Computed values

Formula & Space group & System & experiment & Functional & Remark & Result \\
\hline
C3H3IO2 & No. 64 & at p = 0.5 GPa & C3H3IO2 (Cmce) at ambient pressure: volume 13.97 Å³/atom (213 K, diffraction) & rVV10 & - & average volume per atom 13 A^3/atom \\
scheelite-type calcium molybdenum oxide & No. 88 & - & volume 12.98 Å³/atom (diffraction) & HSE06 & - & average volume per atom 13 A^3/atom \\
BaFeSeO6 & C2 & spins up-down-up-down & - & LDA+U & - & maximum spin magnetic moment on a single atom 3.275 μB \\
Ga1 In1 Mg1 Te4 & No. 82 & - & - & HSE06 & - & calculated smallest direct gap 2.001 eV \\
Fe1 Ir2 Pd1 Ti2 Tl2 & No. 115 & lattice fixed to that of Ti2FeIr2PdAl2 & - & PBEsol & - & magnetic moment 0.1 μB per atom \\
Sr3CdO4 & Pm-3m & - & - & PBEsol & - & VRH Poisson's ratio 0.254; longitudinal sound velocity vl (polycrystalline) 5.606 km/s; transverse acoustic velocity vT in polycrystalline form 3.221 km/s; ΘD (elastic) 423.1 K \\
In1 Mn1 Nb2 & No. 123 & - & - & r2SCAN & - & average volume per atom 17 A^3/atom \\
C16H10HgN4O2 & No. 2 & - & - & LDA & - & calculated smallest direct gap 1.827 eV \\
CdSc2S4 & R-3m & - & - & rev-vdW-DF2 & - & electron effective mass 0.86 m₀ \\
W3MoO12 & Pmmm & - & - & r2SCAN & - & unit-cell parameter a 3.804 Å; b-axis length 5.381 Å; lattice parameter c 10.76 Å; density 6.330 g/cc; average distance from each atom to its closest neighbor 1.901 Å \\
B4 Co3 Fe4 Pt1 & No. 38 & - & - & rSCAN & - & electronic density of states near the Fermi level (within about 0.4 eV) 0.522 states/eV per atom; DOS spin polarization near EF -51.04 %; maximum spin magnetic moment on a single atom 2.601 μB \\
C20H16Br2 & P-1 & - & - & HSE06+D3 & - & calculated smallest direct gap 4.338 eV \\
As2 La1 Pd2 Sr1 & No. 44 & - & - & PBEsol & - & electronic density of states near the Fermi level (within about 0.4 eV) 0.393 states/eV per atom \\
MnIr2Ge & Fm-3m & on the lattice of ZnIr2Ge & - & TM & - & electronic density of states near the Fermi level (within about 0.2 eV) 0.364 states/eV per atom; average vF 4.373 10⁵ m/s; DOS spin polarization near EF 73.00 %; maximum spin magnetic moment on a single atom 3.640 μB \\
Cd2 Hf1 N4 Zr1 & No. 10 & - & - & HISS+SOC & - & calculated bandgap energy 3.3 eV \\
inverse Heusler Mn2CoGe & - & - & - & r²SCAN-L & doubtful & average volume per atom 12 A^3/atom \\
Be1 Pb3 S4 & No. 121 & - & - & PBEsol & - & lowest optical phonon frequency at Γ (imaginary shown as negative) -55.87 cm-1 \\
Bi1 H1 In1 Rb1 & No. 156 & - & - & MACE-MPA-0 (machine-learned potential) & - & lowest optical phonon frequency at Γ (imaginary shown as negative) 54.03 cm-1 \\
URuGa5 & P4/mmm & - & - & PBEsol+SOC & not the ground state & electronic density of states near the Fermi level (within about 0.2 eV) 0.914 states/eV per atom; maximum spin magnetic moment on a single atom 0.845 μB; largest magnitude of the atomic orbital moment μL 0.919 μB \\
C2 Pb1 Si2 & No. 160 & - & - & HSE06 & - & electronic density of states near the Fermi level (within about 0.2 eV) 0.130 states/eV per atom \\
In1 P1 S3 & No. 71 & - & - & r2SCAN & - & calculated bandgap energy 1.7 eV \\
Lu6NiIn2 & P-62m & - & - & PET-OMat-S (machine-learned potential) & - & elastic stiffness constant C44 32.02 GPa; VRH Poisson's ratio 0.290; longitudinal sound velocity vl (polycrystalline) 3.067 km/s; transverse acoustic velocity vT in polycrystalline form 1.668 km/s; ΘD (elastic) 188.2 K \\
Hf3 S4 Te2 & No. 164 & - & - & MS-PBEl & - & electronic density of states near the Fermi level (within about 0.2 eV) 0.233 states/eV per atom \\
O6 Sc2 Sr1 Zr1 & No. 123 & - & - & PBEsol & - & heat of formation -3.0 eV per atom \\
Ga1 O1 Y3 & No. 221 & - & - & PBEsol & - & average volume per atom 20 A^3/atom \\
Al3 Co2 Fe7 & No. 8 & - & - & EAM (force field) & - & average volume per atom 12 A^3/atom \\
Br2 Cu1 Fe1 I2 & No. 1 & under biaxial strain of +2% in the (010) plane & - & HSE06 & - & calculated bandgap energy 2.0 eV \\
Ba1 Eu1 Ir1 Zn6 & No. 156 & - & - & r2SCAN & without LO-TO splitting & highest optical phonon frequency at Γ 182 cm-1 \\
La2Bi2In2O & I4/mmm & - & - & PBEsol & - & elastic stiffness constant C33 114.5 GPa; elastic stiffness constant C44 4.55 GPa; VRH Poisson's ratio 0.376; longitudinal sound velocity vl (polycrystalline) 2.839 km/s; transverse acoustic velocity vT in polycrystalline form 1.268 km/s; ΘD (elastic) 139.7 K \\
Zn2PAs3 & Cmc21 & - & - & vdW-DF3-opt2 & doubtful: the gap is so narrow that the bands may be inverted & harmonic mean of the directional hole effective masses 0.092 m₀ \\
Cd1 Cr2 O6 V1 & No. 146 & +1% uniaxial deformation along [11-20] & - & HSEsol & - & calculated bandgap energy 2.2 eV \\
O1 Si1 Sn3 & No. 63 & - & - & MACE-MPA-0 (machine-learned potential) & doubtful: it relaxed to a cell whose proportions differ from the given one's by over 8% & lowest optical phonon frequency at Γ (imaginary shown as negative) -227.7 cm-1 \\